Calculated properties

EV93 run on ScYLi2S4 (P2/m) (remark: doubtful) finished: electron effective mass m* = 0.64 mₑ
GGA-PBEsol run on Sr3OS2 (P-3m1) finished: formation enthalpy = -2.32 eV atom⁻¹
GGA-PBEsol run on InZn2 (Cmcm) finished: formation enthalpy = 0.12 eV atom⁻¹
GGA-PBEsol run on wurtzite CdO (P63mc) (remark: without LO-TO splitting) finished: ω_max(Γ) = 436 cm-1; vs expt.: CdO (rocksalt, Fm-3m): highest zone-centre phonon = 262 cm⁻¹ (infrared measurements)
PBEsol+D3(BJ) run on spinel In2CdO4 (Fd-3m) finished: lowest zone-centre optic mode frequency (negative when imaginary) = 75.57 cm-1
HSE run on MoW2ZrSi8 (Pmmm) finished: density of states N(E) averaged over approximately EF ± 0.4 eV = 0.173 states/eV per atom
GW (G0W0@r2SCAN) run on chalcopyrite ZnSnN2 (I-42d), at 5 GPa finished: theoretical VBM–CBM gap = 1.07 eV
mBEEF run on AlNiCoNb (F-43m), P = 4.5 GPa finished: magnetic moment per atom = 0.41 μ_B/atom
DFT-LDA run on Y2SiMoO8 (I-4) (remark: doubtful) finished: hole conductivity effective mass (directional harmonic mean) = 3.998 mₑ
BEEF-vdW run on SrNiSi (P4/nmm) finished: formation enthalpy = -0.47 eV atom⁻¹
GGA-PBEsol run on Al5As2Sb3 (R3m) finished: hole conductivity effective mass (directional harmonic mean) = 0.214 mₑ
r²SCAN run on Ra3CaO4 (Cmmm) finished: formation enthalpy = -2.57 eV atom⁻¹